Relaxed structures from a DFT study of C on W's site in WS2 (P63/mmc)

They can include metastable forms and reference structures, such as a clean host or a free molecule. Learned potentials proposed many of the starting structures, and made any amorphous part.

A periodic cell (CS36W17, charge -4), relaxed in r2SCAN+rVV10 with forces of up to 0.10 eV/Å left:
54
Lattice="9.5115 0 0 4.7557 8.2372 0 0 0 12.4942" pbc="T T T"
S 4.762 0.911 1.58
S 1.489 0.968 1.605
S 8.028 0.98 1.603
S 9.501 3.551 1.596
S 3.17 3.658 1.61
S 6.339 3.667 1.609
S 4.761 6.409 1.62
S 7.928 6.408 1.597
S 11.094 6.41 1.577
C 9.514 1.837 1.916
W 3.183 1.818 3.179
W 6.314 1.83 3.175
W 4.756 4.574 3.166
W 7.924 4.584 3.177
W 11.09 4.588 3.174
W 6.36 7.318 3.181
W 9.512 7.317 3.16
W 12.659 7.305 3.173
S 1.583 0.912 4.674
S 4.761 0.904 4.742
S 7.938 0.92 4.667
S 9.507 3.636 4.659
S 3.156 3.656 4.715
S 6.354 3.662 4.715
S 4.758 6.423 4.713
S 7.94 6.41 4.726
S 11.091 6.409 4.737
S 3.168 1.839 7.779
S 6.338 1.821 7.787
S 9.507 1.838 7.784
S 4.759 4.586 7.787
S 7.922 4.552 7.758
S 11.099 4.579 7.782
S 6.356 7.326 7.798
S 9.505 7.32 7.792
S 12.683 7.32 7.783
W 4.739 0.932 9.349
W 7.932 0.913 9.35
W 1.594 0.945 9.35
W 3.181 3.665 9.354
W 6.352 3.662 9.357
W 9.496 3.673 9.353
W 7.932 6.348 9.354
W 4.76 6.42 9.357
W 11.103 6.408 9.351
S 3.171 1.839 10.923
S 6.338 1.82 10.914
S 9.503 1.837 10.915
S 7.924 4.55 10.949
S 4.758 4.584 10.919
S 11.101 4.576 10.918
S 6.354 7.328 10.916
S 9.509 7.317 10.914
S 12.681 7.323 10.919

A periodic cell (CS36W17, charge -3, atomic moments summing to 0.7 μB), relaxed in r2SCAN+rVV10 with forces of up to 0.14 eV/Å left:
54
Lattice="9.5115 0 0 4.7557 8.2372 0 0 0 12.4942" pbc="T T T"
S 4.761 0.913 1.587
S 1.491 0.963 1.627
S 8.018 0.971 1.623
S 9.504 3.557 1.623
S 3.177 3.665 1.62
S 6.337 3.67 1.621
S 4.762 6.407 1.629
S 7.93 6.407 1.601
S 11.095 6.409 1.587
C 9.509 1.833 1.918
W 3.183 1.822 3.183
W 6.311 1.828 3.18
W 4.755 4.577 3.174
W 7.922 4.589 3.185
W 11.093 4.587 3.182
W 6.362 7.31 3.188
W 9.511 7.317 3.163
W 12.657 7.297 3.181
S 1.577 0.914 4.675
S 4.759 0.906 4.742
S 7.941 0.92 4.672
S 9.507 3.636 4.666
S 3.159 3.657 4.721
S 6.355 3.662 4.72
S 4.761 6.423 4.719
S 7.945 6.413 4.734
S 11.089 6.41 4.742
S 3.168 1.828 7.777
S 6.34 1.826 7.775
S 9.51 1.831 7.778
S 4.755 4.577 7.782
S 7.927 4.572 7.777
S 11.095 4.574 7.777
S 6.341 7.321 7.781
S 9.513 7.321 7.783
S 12.68 7.325 7.778
W 1.592 0.92 9.341
W 4.758 0.922 9.346
W 7.928 0.921 9.342
W 3.175 3.663 9.348
W 6.346 3.661 9.347
W 9.515 3.666 9.344
W 4.759 6.413 9.347
W 7.931 6.405 9.345
W 11.104 6.407 9.347
S 3.168 1.828 10.91
S 6.34 1.827 10.912
S 9.511 1.829 10.904
S 4.755 4.576 10.91
S 7.926 4.571 10.908
S 11.096 4.572 10.91
S 6.342 7.322 10.907
S 9.512 7.318 10.908
S 12.681 7.325 10.908

A periodic cell (CS36W17), relaxed in r2SCAN+rVV10 with forces of up to 0.18 eV/Å left:
54
Lattice="9.5115 0 0 4.7557 8.2372 0 0 0 12.4942" pbc="T T T"
S 1.625 0.832 1.495
S 4.872 0.927 1.529
S 3.123 3.637 1.459
S 6.328 3.635 1.508
S 9.459 3.747 1.488
S 4.723 6.404 1.505
S 7.93 6.411 1.473
S 11.162 6.502 1.529
S 8.596 1.304 2.273
W 3.159 1.766 2.983
W 4.696 4.538 3.05
W 11.034 4.592 2.982
W 7.84 4.599 3.054
W 6.314 7.23 3.052
W 9.514 7.323 3.054
W 6.37 1.88 3.153
W 12.742 7.318 3.151
C 9.332 1.72 3.948
S 1.396 0.918 4.486
S 9.423 3.495 4.486
S 3.075 3.608 4.534
S 4.716 0.911 4.626
S 6.275 3.706 4.647
S 4.76 6.324 4.647
S 7.925 6.409 4.628
S 11.073 6.371 4.624
S 7.947 0.922 4.84
S 3.171 1.833 7.819
S 6.338 1.835 7.816
S 9.518 1.836 7.818
S 4.753 4.576 7.82
S 7.929 4.579 7.818
S 11.098 4.576 7.819
S 6.345 7.323 7.819
S 9.513 7.324 7.817
S 12.685 7.318 7.816
W 1.593 0.921 9.378
W 4.763 0.922 9.376
W 7.935 0.923 9.367
W 3.176 3.666 9.38
W 6.349 3.669 9.376
W 9.518 3.669 9.379
W 4.765 6.414 9.377
W 7.935 6.414 9.379
W 11.104 6.413 9.376
S 3.172 1.828 10.938
S 6.346 1.831 10.93
S 9.509 1.829 10.932
S 4.757 4.577 10.934
S 7.928 4.577 10.935
S 11.095 4.58 10.937
S 6.343 7.326 10.936
S 9.516 7.325 10.934
S 12.683 7.328 10.929

A periodic cell (CS76W37, charge -2, atomic moments summing to 1.4 μB), relaxed in r2SCAN+rVV10:
114
Lattice="-11.0967 -8.2372 0 -12.6819 5.4914 0 -6.341 0 -12.4942" pbc="T T T"
S -15.938 -7.29 -10.898
S -17.444 -4.679 -10.891
S -23.785 -4.585 -10.897
S -20.621 -4.579 -10.888
S -19.017 -1.853 -10.895
S -15.861 -1.853 -10.894
S -25.382 -1.84 -10.894
S -22.199 -1.839 -10.896
S -12.678 -1.842 -10.893
S -9.497 -1.824 -10.899
S -23.789 0.91 -10.894
S -20.615 0.903 -10.901
S -17.438 0.9 -10.896
S -14.264 0.909 -10.906
S -11.071 0.909 -10.901
S -7.83 0.959 -10.909
S -19.023 3.63 -10.897
S -15.862 3.665 -10.902
S -14.29 -4.596 -10.846
C -17.433 -6.414 -10.614
W -14.262 -6.448 -9.285
W -25.369 -3.668 -9.332
W -22.201 -3.671 -9.336
W -19.049 -3.666 -9.311
W -12.685 -3.671 -9.326
W -15.872 -3.645 -9.283
W -23.782 -0.926 -9.338
W -20.605 -0.923 -9.341
W -17.435 -0.928 -9.331
W -14.27 -0.918 -9.344
W -11.086 -0.918 -9.336
W -7.905 -0.935 -9.319
W -22.199 1.828 -9.341
W -19.028 1.815 -9.339
W -15.847 1.83 -9.345
W -12.675 1.815 -9.345
W -9.504 1.832 -9.313
W -17.457 4.537 -9.32
S -7.845 0.951 -7.851
S -15.871 -7.319 -7.815
S -20.61 -4.587 -7.768
S -17.436 -4.574 -7.792
S -14.285 -4.594 -7.76
S -11.095 -4.584 -7.774
S -25.348 -1.852 -7.755
S -22.193 -1.839 -7.777
S -19.025 -1.837 -7.765
S -15.849 -1.814 -7.757
S -12.682 -1.833 -7.779
S -9.504 -1.832 -7.769
S -20.615 0.904 -7.779
S -17.435 0.91 -7.782
S -14.264 0.911 -7.785
S -11.088 0.907 -7.767
S -19.024 3.645 -7.77
S -12.685 3.644 -7.779
S -15.858 3.652 -7.766
S -17.437 -6.406 -4.675
S -14.27 -6.407 -4.68
S -11.095 -6.405 -4.677
S -22.191 -3.663 -4.675
S -19.02 -3.662 -4.676
S -15.854 -3.662 -4.677
S -12.682 -3.659 -4.675
S -9.508 -3.658 -4.674
S -20.605 -0.914 -4.674
S -17.436 -0.915 -4.671
S -14.266 -0.914 -4.671
S -11.094 -0.914 -4.673
S -7.923 -0.912 -4.676
S -4.756 -0.912 -4.675
S -19.02 1.831 -4.672
S -15.852 1.831 -4.671
S -12.68 1.831 -4.672
S -9.507 1.83 -4.675
S -14.267 4.575 -4.675
W -12.683 -7.321 -3.116
W -20.606 -4.576 -3.111
W -17.436 -4.576 -3.112
W -14.267 -4.576 -3.113
W -11.095 -4.574 -3.115
W -7.925 -4.576 -3.111
W -22.191 -1.831 -3.115
W -19.022 -1.832 -3.11
W -15.851 -1.832 -3.11
W -12.68 -1.83 -3.109
W -9.508 -1.829 -3.111
W -6.339 -1.829 -3.11
W -17.437 0.916 -3.108
W -14.266 0.917 -3.108
W -11.094 0.916 -3.11
W -7.923 0.916 -3.111
W -4.755 0.917 -3.112
W -15.853 3.663 -3.111
W -12.681 3.662 -3.111
S -14.265 -6.406 -1.551
S -11.095 -6.406 -1.559
S -12.68 -3.662 -1.55
S -14.266 4.58 -1.55
S -22.192 -3.659 -1.55
S -19.021 -3.661 -1.548
S -15.85 -3.662 -1.549
S -9.511 -3.661 -1.55
S -6.341 -3.66 -1.547
S -20.608 -0.915 -1.549
S -17.436 -0.916 -1.547
S -14.265 -0.915 -1.548
S -11.093 -0.914 -1.548
S -7.924 -0.914 -1.547
S -4.754 -0.913 -1.548
S -15.851 1.833 -1.547
S -12.679 1.832 -1.547
S -9.508 1.831 -1.548
S -6.338 1.832 -1.548

A periodic cell (CS76W37, charge -1, atomic moments summing to 0.8 μB), relaxed in r2SCAN+rVV10 with forces of up to 0.22 eV/Å left:
114
Lattice="-11.0967 -8.2372 0 -12.6819 5.4914 0 -6.341 0 -12.4942" pbc="T T T"
S -15.892 -7.319 -11.038
S -14.31 -4.519 -10.97
S -25.386 -1.836 -10.976
S -19.112 3.616 -10.955
S -15.858 3.64 -10.983
S -23.781 -4.571 -10.924
S -20.586 -4.606 -10.863
S -17.466 -4.479 -10.926
S -22.218 -1.841 -10.922
S -19.063 -1.795 -10.919
S -15.878 -1.771 -10.941
S -12.702 -1.804 -10.93
S -9.537 -1.807 -10.908
S -23.817 0.914 -10.941
S -20.651 0.914 -10.93
S -17.469 0.931 -10.938
S -14.281 0.94 -10.936
S -11.055 0.93 -10.88
S -18.777 -7.203 -10.614
C -17.189 -7.4 -9.798
W -14.3 -6.362 -9.46
W -17.461 4.548 -9.467
W -25.408 -3.656 -9.394
W -12.726 -3.652 -9.389
W -15.879 -3.607 -9.394
W -23.826 -0.924 -9.386
W -20.653 -0.897 -9.36
W -17.468 -0.877 -9.37
W -14.295 -0.879 -9.374
W -22.241 1.827 -9.374
W -19.057 1.825 -9.372
W -12.703 1.841 -9.362
W -15.883 1.855 -9.381
W -22.204 -3.662 -9.349
W -19.018 -3.611 -9.343
W -7.981 -0.957 -9.281
W -11.128 -0.915 -9.345
W -9.515 1.82 -9.242
S -16.3 -7.074 -8.272
S -14.327 -4.575 -7.847
S -11.152 -4.588 -7.826
S -20.603 -4.543 -7.767
S -17.457 -4.49 -7.823
S -9.583 -1.876 -7.782
S -25.464 -1.818 -7.849
S -22.245 -1.822 -7.804
S -19.054 -1.774 -7.797
S -15.875 -1.79 -7.817
S -12.732 -1.832 -7.811
S -20.652 0.928 -7.806
S -17.46 0.942 -7.808
S -14.301 0.946 -7.811
S -11.163 0.911 -7.766
S -19.021 3.659 -7.808
S -15.914 3.71 -7.831
S -12.725 3.679 -7.814
S -8.063 0.794 -7.648
S -17.434 -6.404 -4.69
S -14.27 -6.405 -4.69
S -11.095 -6.402 -4.691
S -22.192 -3.66 -4.688
S -19.019 -3.659 -4.69
S -15.85 -3.659 -4.69
S -12.681 -3.657 -4.689
S -9.509 -3.658 -4.686
S -20.606 -0.912 -4.686
S -17.436 -0.914 -4.687
S -14.265 -0.913 -4.687
S -11.094 -0.913 -4.686
S -7.923 -0.916 -4.686
S -4.755 -0.908 -4.687
S -19.021 1.833 -4.685
S -15.851 1.834 -4.686
S -12.681 1.833 -4.686
S -9.51 1.833 -4.689
S -14.266 4.578 -4.69
W -12.681 -7.318 -3.132
W -20.605 -4.574 -3.127
W -17.434 -4.574 -3.128
W -14.265 -4.573 -3.127
W -11.096 -4.571 -3.127
W -7.925 -4.572 -3.124
W -22.194 -1.828 -3.128
W -19.021 -1.829 -3.126
W -15.85 -1.83 -3.127
W -12.68 -1.829 -3.125
W -9.509 -1.828 -3.124
W -6.338 -1.828 -3.124
W -17.435 0.917 -3.125
W -14.266 0.917 -3.125
W -11.095 0.918 -3.126
W -7.923 0.917 -3.129
W -4.754 0.919 -3.122
W -15.851 3.665 -3.126
W -12.682 3.663 -3.127
S -14.261 -6.404 -1.564
S -11.098 -6.401 -1.57
S -22.192 -3.66 -1.568
S -19.019 -3.66 -1.567
S -15.848 -3.66 -1.564
S -12.68 -3.659 -1.562
S -9.512 -3.658 -1.562
S -6.339 -3.659 -1.564
S -20.608 -0.913 -1.566
S -17.435 -0.914 -1.565
S -14.266 -0.914 -1.564
S -11.095 -0.913 -1.564
S -7.923 -0.912 -1.564
S -4.753 -0.912 -1.563
S -15.85 1.834 -1.564
S -12.68 1.832 -1.566
S -9.508 1.831 -1.567
S -6.339 1.834 -1.564
S -14.265 4.583 -1.565

A periodic cell (CS76W37, charge +1, atomic moments summing to 0.8 μB), relaxed in r2SCAN+rVV10:
114
Lattice="-11.0967 -8.2372 0 -12.6819 5.4914 0 -6.341 0 -12.4942" pbc="T T T"
S -15.797 -7.458 -11.093
S -14.341 -4.581 -11.014
S -17.484 -4.476 -10.966
S -25.364 -1.874 -11.003
S -22.235 -1.855 -10.953
S -19.078 -1.808 -10.953
S -15.874 -1.773 -10.971
S -23.823 0.901 -10.968
S -20.665 0.905 -10.957
S -17.474 0.913 -10.96
S -19.094 3.63 -10.957
S -15.862 3.594 -10.989
S -23.787 -4.608 -10.944
S -20.612 -4.604 -10.898
S -12.693 -1.828 -10.949
S -9.51 -1.808 -10.924
S -14.265 0.914 -10.947
S -11.05 0.908 -10.897
S -18.593 -7.071 -10.451
W -14.339 -6.466 -9.546
W -17.468 4.488 -9.465
W -25.409 -3.691 -9.416
W -22.227 -3.67 -9.372
W -12.749 -3.69 -9.424
W -19.052 -3.608 -9.36
W -15.946 -3.615 -9.445
W -23.834 -0.933 -9.406
W -20.67 -0.912 -9.391
W -17.475 -0.901 -9.399
W -14.284 -0.909 -9.393
W -11.107 -0.937 -9.362
W -22.246 1.812 -9.39
W -19.071 1.795 -9.389
W -15.875 1.812 -9.393
W -12.693 1.816 -9.368
W -7.95 -0.983 -9.285
W -9.541 1.851 -9.283
C -6.667 0.808 -8.908
S -16.165 -7.265 -8.1
S -14.381 -4.644 -7.936
S -25.49 -1.843 -7.891
S -11.177 -4.601 -7.848
S -20.643 -4.544 -7.783
S -17.49 -4.482 -7.843
S -12.728 -1.874 -7.837
S -9.568 -1.897 -7.781
S -22.26 -1.831 -7.827
S -19.074 -1.777 -7.821
S -15.882 -1.817 -7.846
S -20.669 0.898 -7.824
S -17.468 0.903 -7.829
S -14.295 0.907 -7.821
S -11.137 0.885 -7.773
S -19.009 3.568 -7.789
S -15.897 3.657 -7.846
S -12.735 3.659 -7.824
S -7.963 0.865 -7.686
S -17.431 -6.402 -4.697
S -14.268 -6.403 -4.704
S -11.094 -6.402 -4.705
S -22.19 -3.657 -4.705
S -19.017 -3.656 -4.704
S -15.85 -3.658 -4.704
S -12.683 -3.659 -4.705
S -9.51 -3.659 -4.699
S -20.607 -0.911 -4.701
S -17.435 -0.912 -4.702
S -14.266 -0.913 -4.704
S -11.095 -0.915 -4.7
S -7.922 -0.918 -4.695
S -4.754 -0.909 -4.701
S -19.022 1.832 -4.698
S -15.851 1.834 -4.702
S -12.679 1.832 -4.704
S -9.506 1.83 -4.701
S -14.266 4.58 -4.706
W -12.679 -7.318 -3.147
W -20.604 -4.573 -3.145
W -17.434 -4.572 -3.14
W -14.265 -4.573 -3.142
W -11.097 -4.573 -3.142
W -7.926 -4.574 -3.138
W -22.192 -1.828 -3.142
W -19.021 -1.827 -3.142
W -15.85 -1.828 -3.142
W -12.681 -1.829 -3.142
W -9.51 -1.829 -3.138
W -6.336 -1.829 -3.137
W -17.435 0.918 -3.14
W -14.265 0.918 -3.144
W -11.095 0.916 -3.143
W -7.92 0.917 -3.139
W -4.751 0.919 -3.137
W -15.849 3.666 -3.142
W -12.68 3.664 -3.146
S -14.259 -6.404 -1.579
S -11.097 -6.404 -1.582
S -22.191 -3.661 -1.586
S -19.022 -3.658 -1.583
S -15.848 -3.658 -1.58
S -12.681 -3.658 -1.581
S -9.514 -3.659 -1.578
S -6.339 -3.66 -1.579
S -20.607 -0.915 -1.581
S -17.435 -0.913 -1.582
S -14.266 -0.911 -1.582
S -11.097 -0.913 -1.581
S -7.923 -0.913 -1.578
S -4.75 -0.912 -1.578
S -15.848 1.835 -1.582
S -12.68 1.834 -1.584
S -9.509 1.833 -1.584
S -6.336 1.835 -1.578
S -14.262 4.584 -1.583

A periodic cell (CS76W37, charge -3, atomic moments summing to 0.7 μB), relaxed in r2SCAN+rVV10:
114
Lattice="-11.0967 -8.2372 0 -12.6819 5.4914 0 -6.341 0 -12.4942" pbc="T T T"
S -15.943 -7.271 -10.876
S -17.44 -4.68 -10.874
S -23.78 -4.577 -10.899
S -20.61 -4.578 -10.876
S -14.268 -4.577 -10.877
S -25.383 -1.83 -10.895
S -22.192 -1.834 -10.899
S -19.017 -1.847 -10.895
S -15.864 -1.85 -10.899
S -12.683 -1.831 -10.899
S -9.503 -1.817 -10.895
S -23.783 0.912 -10.899
S -20.61 0.918 -10.899
S -17.44 0.914 -10.899
S -14.269 0.915 -10.913
S -11.077 0.915 -10.898
S -7.839 0.965 -10.873
S -19.025 3.659 -10.877
S -15.864 3.678 -10.899
C -17.44 -6.408 -10.587
W -14.256 -6.405 -9.297
W -25.366 -3.663 -9.335
W -22.195 -3.662 -9.336
W -19.034 -3.65 -9.297
W -15.845 -3.651 -9.298
W -12.684 -3.662 -9.336
W -23.78 -0.924 -9.343
W -20.602 -0.912 -9.344
W -17.438 -0.915 -9.335
W -14.279 -0.912 -9.35
W -11.099 -0.915 -9.335
W -7.933 -0.93 -9.297
W -22.202 1.834 -9.343
W -19.024 1.83 -9.336
W -15.846 1.837 -9.35
W -12.682 1.819 -9.349
W -9.526 1.831 -9.297
W -17.435 4.562 -9.299
S -15.859 -7.321 -7.804
S -20.606 -4.58 -7.766
S -17.439 -4.576 -7.799
S -14.272 -4.579 -7.767
S -11.098 -4.581 -7.782
S -25.355 -1.839 -7.764
S -22.191 -1.83 -7.781
S -19.023 -1.818 -7.764
S -15.853 -1.818 -7.766
S -12.692 -1.828 -7.784
S -9.526 -1.837 -7.764
S -20.613 0.916 -7.782
S -17.432 0.92 -7.783
S -14.269 0.914 -7.79
S -11.11 0.908 -7.764
S -7.927 0.915 -7.8
S -19.024 3.664 -7.766
S -15.844 3.654 -7.765
S -12.682 3.651 -7.783
S -17.438 -6.405 -4.67
S -14.271 -6.406 -4.673
S -11.096 -6.405 -4.667
S -22.193 -3.662 -4.665
S -19.02 -3.662 -4.669
S -15.855 -3.661 -4.669
S -12.682 -3.658 -4.665
S -9.508 -3.659 -4.664
S -20.606 -0.914 -4.664
S -17.437 -0.915 -4.662
S -14.266 -0.914 -4.66
S -11.095 -0.913 -4.663
S -7.925 -0.911 -4.668
S -4.756 -0.912 -4.669
S -19.021 1.831 -4.662
S -15.853 1.83 -4.66
S -12.682 1.831 -4.661
S -9.509 1.83 -4.668
S -14.268 4.575 -4.666
W -12.685 -7.32 -3.107
W -20.607 -4.576 -3.101
W -17.437 -4.577 -3.103
W -14.268 -4.576 -3.103
W -11.096 -4.574 -3.104
W -7.925 -4.576 -3.099
W -22.193 -1.83 -3.103
W -19.023 -1.833 -3.1
W -15.852 -1.833 -3.099
W -12.68 -1.83 -3.098
W -9.508 -1.829 -3.101
W -6.34 -1.828 -3.101
W -17.437 0.915 -3.097
W -14.267 0.916 -3.097
W -11.094 0.917 -3.1
W -7.925 0.917 -3.104
W -4.756 0.917 -3.105
W -15.854 3.663 -3.101
W -12.682 3.663 -3.099
S -14.267 -6.406 -1.54
S -11.098 -6.406 -1.545
S -22.193 -3.658 -1.538
S -19.022 -3.662 -1.537
S -15.852 -3.663 -1.538
S -12.682 -3.663 -1.538
S -9.512 -3.66 -1.538
S -6.341 -3.658 -1.535
S -20.609 -0.916 -1.537
S -17.438 -0.917 -1.535
S -14.267 -0.916 -1.535
S -11.094 -0.914 -1.536
S -7.925 -0.913 -1.538
S -4.756 -0.911 -1.538
S -15.852 1.834 -1.535
S -12.68 1.833 -1.535
S -9.509 1.832 -1.537
S -6.339 1.831 -1.538
S -14.268 4.581 -1.539

A periodic cell (CS36W17, charge -1, atomic moments summing to 0.9 μB), relaxed in r2SCAN+rVV10 with forces of up to 0.19 eV/Å left:
54
Lattice="9.5115 0 0 4.7557 8.2372 0 0 0 12.4942" pbc="T T T"
S 4.78 0.909 1.497
S 3.153 3.654 1.498
S 6.36 3.661 1.508
S 4.762 6.423 1.509
S 7.935 6.419 1.494
S 11.103 6.437 1.497
S 1.573 0.903 1.57
S 8.011 0.964 1.605
S 9.496 3.673 1.565
W 3.175 1.811 3.032
W 11.08 4.595 3.031
W 6.331 1.844 3.063
W 4.757 4.577 3.054
W 7.903 4.601 3.059
W 6.344 7.287 3.065
W 9.512 7.324 3.075
W 12.691 7.303 3.067
C 9.515 1.834 4.457
S 1.501 0.949 4.64
S 4.756 0.92 4.634
S 9.498 3.574 4.643
S 3.162 3.658 4.582
S 6.324 3.674 4.62
S 4.756 6.382 4.626
S 11.098 6.407 4.637
S 8.019 0.968 4.651
S 7.938 6.415 4.655
S 3.165 1.829 7.803
S 6.343 1.829 7.804
S 9.51 1.831 7.812
S 4.754 4.575 7.802
S 7.927 4.574 7.805
S 11.093 4.573 7.804
S 6.339 7.323 7.805
S 9.51 7.322 7.803
S 12.682 7.325 7.803
W 1.589 0.919 9.367
W 4.76 0.921 9.36
W 7.931 0.919 9.367
W 3.174 3.664 9.361
W 6.346 3.665 9.361
W 9.516 3.666 9.369
W 4.759 6.411 9.362
W 7.93 6.411 9.362
W 11.103 6.411 9.36
S 3.17 1.829 10.925
S 6.34 1.828 10.924
S 9.511 1.829 10.929
S 4.754 4.574 10.92
S 7.924 4.575 10.924
S 11.097 4.576 10.925
S 6.339 7.321 10.924
S 9.512 7.322 10.919
S 12.681 7.321 10.925

A periodic cell (CS36W17, charge -1, atomic moments summing to 0.8 μB), relaxed in r2SCAN+rVV10 with forces of up to 0.24 eV/Å left:
54
Lattice="9.5115 0 0 4.7557 8.2372 0 0 0 12.4942" pbc="T T T"
S 7.795 0.824 1.4
S 6.348 3.695 1.536
S 11.028 6.405 1.55
S 4.649 0.937 1.553
S 3.112 3.669 1.588
S 9.478 3.754 1.573
S 4.769 6.405 1.565
S 7.856 6.498 1.572
S 1.152 1.178 2.021
W 6.324 1.824 3.014
W 12.64 7.303 3.034
W 4.736 4.553 3.119
W 7.93 4.625 3.104
W 11.063 4.621 3.146
W 9.474 7.349 3.122
W 3.149 1.876 3.192
W 6.323 7.31 3.215
C 9.77 0.844 3.544
S 8.186 1.048 4.364
S 6.372 3.634 4.628
S 4.808 0.941 4.678
S 3.15 3.706 4.706
S 9.486 3.748 4.681
S 4.691 6.359 4.696
S 7.931 6.417 4.71
S 11.098 6.486 4.678
S 1.56 0.927 4.783
S 3.173 1.841 7.814
S 6.348 1.839 7.817
S 9.508 1.845 7.82
S 4.76 4.585 7.815
S 7.93 4.585 7.814
S 11.095 4.588 7.813
S 6.342 7.33 7.817
S 9.515 7.332 7.816
S 12.684 7.337 7.816
W 1.588 0.931 9.373
W 4.763 0.93 9.377
W 7.933 0.93 9.385
W 3.175 3.677 9.374
W 6.349 3.675 9.377
W 9.517 3.678 9.38
W 4.761 6.42 9.375
W 7.933 6.42 9.376
W 11.105 6.42 9.377
S 3.169 1.841 10.934
S 6.341 1.841 10.94
S 9.517 1.843 10.942
S 4.756 4.585 10.936
S 7.929 4.588 10.94
S 11.1 4.587 10.939
S 6.341 7.335 10.935
S 9.514 7.332 10.937
S 12.686 7.328 10.94

A periodic cell (CS36W17, charge +1, net moment 1 μB), relaxed in HSE06:
54
Lattice="9.5115 0 0 4.7557 8.2372 0 0 0 12.4942" pbc="T T T"
S 1.673 0.805 1.418
S 4.854 0.922 1.54
S 3.105 3.648 1.493
S 9.475 3.774 1.531
S 4.703 6.373 1.524
S 7.924 6.397 1.51
S 11.131 6.499 1.539
S 6.351 3.642 1.581
S 8.398 1.203 2.03
W 3.136 1.769 2.962
W 11.002 4.627 3.034
W 6.294 7.264 3.017
W 4.69 4.524 3.078
W 7.9 4.634 3.128
W 9.5 7.335 3.076
W 6.334 1.859 3.174
W 12.685 7.291 3.174
C 9.222 0.833 3.564
S 1.294 0.982 4.388
S 3.046 3.592 4.546
S 4.667 0.917 4.625
S 9.445 3.77 4.63
S 7.867 6.49 4.63
S 6.292 3.685 4.669
S 4.758 6.308 4.666
S 11.053 6.397 4.656
S 7.927 0.886 4.774
S 3.171 1.844 7.811
S 6.343 1.844 7.807
S 9.52 1.849 7.811
S 4.756 4.588 7.811
S 7.931 4.592 7.807
S 11.098 4.589 7.808
S 6.343 7.338 7.811
S 9.513 7.337 7.809
S 12.687 7.332 7.809
W 1.593 0.935 9.361
W 4.764 0.934 9.356
W 7.937 0.935 9.351
W 3.177 3.679 9.358
W 6.351 3.681 9.355
W 9.519 3.683 9.357
W 4.765 6.425 9.358
W 7.934 6.426 9.356
W 11.105 6.425 9.355
S 3.175 1.844 10.906
S 6.348 1.844 10.9
S 9.511 1.846 10.904
S 4.759 4.588 10.903
S 7.929 4.591 10.902
S 11.097 4.593 10.904
S 6.344 7.336 10.904
S 9.515 7.337 10.901
S 12.684 7.34 10.901

A periodic cell (CS36W17, charge -1, net moment 1 μB), relaxed in HSE06 with forces of up to 0.23 eV/Å left:
54
Lattice="9.5115 0 0 4.7557 8.2372 0 0 0 12.4942" pbc="T T T"
S 1.556 0.926 1.478
S 7.928 6.42 1.55
S 4.806 0.941 1.581
S 6.375 3.634 1.633
S 3.151 3.707 1.553
S 9.481 3.753 1.578
S 4.689 6.358 1.565
S 11.095 6.484 1.582
S 8.186 1.046 1.892
C 9.768 0.844 2.706
W 6.319 7.312 3.036
W 3.146 1.874 3.055
W 4.737 4.552 3.129
W 7.932 4.631 3.143
W 11.066 4.619 3.1
W 9.473 7.348 3.125
W 6.321 1.82 3.234
W 12.641 7.302 3.212
S 1.149 1.176 4.217
S 3.112 3.666 4.647
S 4.648 0.935 4.684
S 6.352 3.695 4.699
S 9.478 3.754 4.657
S 4.768 6.401 4.672
S 11.028 6.402 4.683
S 7.855 6.499 4.665
S 7.795 0.818 4.834
S 3.17 1.841 7.819
S 6.342 1.842 7.813
S 9.517 1.843 7.811
S 4.757 4.587 7.817
S 7.93 4.589 7.813
S 11.1 4.587 7.814
S 6.342 7.335 7.817
S 9.515 7.333 7.816
S 12.686 7.33 7.814
W 1.59 0.931 9.368
W 4.764 0.931 9.364
W 7.934 0.93 9.357
W 3.176 3.677 9.366
W 6.35 3.676 9.364
W 9.518 3.678 9.362
W 4.762 6.421 9.366
W 7.934 6.421 9.365
W 11.105 6.421 9.364
S 3.174 1.841 10.915
S 6.349 1.839 10.912
S 9.509 1.845 10.909
S 4.76 4.585 10.914
S 7.931 4.586 10.914
S 11.097 4.588 10.915
S 6.343 7.33 10.913
S 9.516 7.332 10.912
S 12.685 7.337 10.913

A periodic cell (CS36W17, charge -2), relaxed in HSE06 with forces of up to 0.19 eV/Å left:
54
Lattice="9.5115 0 0 4.7557 8.2372 0 0 0 12.4942" pbc="T T T"
S 1.494 0.948 1.609
S 4.762 0.912 1.593
S 8.027 0.971 1.595
S 9.497 3.57 1.614
S 6.324 3.667 1.621
S 4.753 6.366 1.606
S 7.925 6.41 1.602
S 11.098 6.414 1.604
S 3.136 3.637 1.659
C 9.518 1.837 1.881
W 3.184 1.778 3.195
W 6.334 1.832 3.166
W 4.736 4.556 3.167
W 7.899 4.593 3.17
W 11.067 4.608 3.198
W 6.321 7.285 3.158
W 9.513 7.328 3.16
W 12.705 7.305 3.158
S 8.019 0.965 4.614
S 1.569 0.917 4.651
S 4.789 0.901 4.733
S 3.136 3.639 4.712
S 6.35 3.657 4.701
S 9.505 3.691 4.684
S 4.756 6.399 4.702
S 7.924 6.419 4.716
S 11.111 6.446 4.72
S 3.171 1.829 7.802
S 6.342 1.83 7.803
S 9.511 1.831 7.801
S 4.755 4.576 7.807
S 7.927 4.575 7.803
S 11.096 4.576 7.802
S 6.341 7.321 7.804
S 9.512 7.322 7.807
S 12.683 7.324 7.803
W 1.59 0.918 9.351
W 4.761 0.92 9.356
W 7.931 0.919 9.353
W 3.173 3.663 9.356
W 6.346 3.663 9.357
W 9.516 3.665 9.352
W 4.76 6.411 9.357
W 7.93 6.409 9.356
W 11.103 6.41 9.356
S 3.169 1.828 10.905
S 6.343 1.829 10.906
S 9.513 1.83 10.9
S 4.755 4.574 10.906
S 7.928 4.574 10.905
S 11.096 4.574 10.905
S 6.341 7.322 10.905
S 9.512 7.32 10.905
S 12.683 7.323 10.906
